ordered Zr0.5Ti0.5S2 (P-1, no. 2); PET-OMAD-S (machine-learned potential); volume: 18.5 Å³ per atom
NaCoF6 (R-3); PBEsol (remark: doubtful: two programs disagree under PBEsol); volume: 13.4 Å³ per atom
SnSi4C5 (I-4m2); PBEsol (remark: without LO-TO splitting); highest zone-center phonon: 876 cm⁻¹
Ba5P4 (Cmce, no. 64), (001) biaxial strain, ε = +1.5%; r²SCAN; volume: 33.6 Å³ per atom; vs lab value: unstrained Ba5P4 (Pnma): volume = 32.10 Å³/atom (diffraction)
TaNb3B3C (Cm); SCAN; density of states within about 0.4 eV of the Fermi level: 0.307 states/eV per atom
Li2AlGaI8 (C2, no. 5), -0.75% uniaxial deformation along [001]; PBEsol (remark: without LO-TO splitting); highest zone-center phonon: 338 cm⁻¹
SrMg2PtCd (I4mm, no. 107), at the lattice parameters of SrMg2PtIn; PBEsol; computed band gap: 0.00 eV
AgSbF6 (silver hexafluoroantimonate) (R-3, no. 148); HISS; computed band gap: 5.14 eV
NiSbO2 (C2221, no. 20); r²SCAN; lowest optical phonon at the zone centre (negative if imaginary): 64.36 cm⁻¹
Ba2Au3Ge (Pmm2, no. 25); HSE06; density of states within about 0.2 eV of the Fermi level: 0.348 states/eV per atom
K2S (potassium sulfide) (Pnma, no. 62); r²SCAN; lowest optical phonon at the zone centre (negative if imaginary): 43.78 cm⁻¹; mean electronic relative permittivity: 3.186; long-wavelength refractive index (mean over directions): 1.785
ordered AlAs0.4Sb0.6 (I-4m2, no. 119), (001) biaxial strain, ε = +2%; r²SCAN; volume: 27.3 Å³ per atom